Calculated properties

compound, space group, system, theory, result, lab value
Sn3PtS8, R-3m, +1.6% biaxial strain in the (0001) plane, PET-OMAD-S (machine-learned potential), lowest optical phonon at the zone centre (negative if imaginary) 59.24 cm⁻¹, -
rock-salt ScSb, Fm-3m, -, r2SCAN+SOC, volume 25 Å³/atom, volume = 25.05 Å³/atom (diffraction)
CoAuInBi, "Pmn21, #31", "+4.5% shear, axes [001] and [010]", DFT-LDA, density of states within about 0.2 eV of the Fermi level 0.629 states/eV per atom, -
HfGe4SiN8, C2/m, -, GGA-PBEsol, computed smallest direct gap 0.960 eV, -